AlB2-type TaB2 (P6/mmm) / PET-MAD (a learned potential that was trained on r2SCAN), at its own relaxed structure and not DFT's / volume 9.1 Å^3/atom [measured: volume = 8.81 Å³/atom (diffraction)]
Tl4Nb2S11 (P-1, #2) / LAK / volume 28.3 Å^3/atom [measured: volume = 25.44 Å³/atom (diffraction)]
α-calcium / rVV10 / volume 40.5 Å^3/atom [measured: volume = 43.63 Å³/atom (299 K, diffraction)]
GdPd3 (Pm-3m, #221) / MACE-MPA-0 (a learned potential that was trained on PBE), at its own relaxed structure and not DFT's / volume 18.1 Å^3/atom [measured: volume = 16.98 Å³/atom (diffraction)]